Calculated properties

Formula & Symmetry & System & Method & Calculated band gap E$_{g}$ [eV] & measured \\
\hline
WMo2ReS8 & Pm & sheet, 2 layers & LDA & 0.00 & - \\
Cs$_{2}$Au$_{2}$I$_{3}$Cl$_{3}$ & Fmm2, #42 & - & HSE06 & 1.65 & - \\
TiNbC2 & P4/mmm & (110) surface, 11.0 Å film & WC & 0.00 & - \\
β-carborundum & - & - & PBEsol & 1.23 & band gap = 2.2 eV (3C, bulk) \\
ZnWO4 & C2/c & sheet, 3 layers & r2SCAN0 & 5.66 & - \\
NaNCO & R3m, #160 & (11$\bar{2}$0) surface plane, 8.6 Å film & r2SCAN+rVV10 & 5.04 & - \\
GeSn$_{2}$N$_{4}$ & P2$_{1}$/m, #11 & (010) surface plane, 6.6 Å film & r2SCAN & 0.71 & - \\
BaCd2P2 & P-3m1 & (11-20) surface, 6.7 Å film & HSE06@PBE & 1.12 & bulk BaCd2P2 (P-3m1): band gap = 1.46 eV (powder, photoluminescence) \\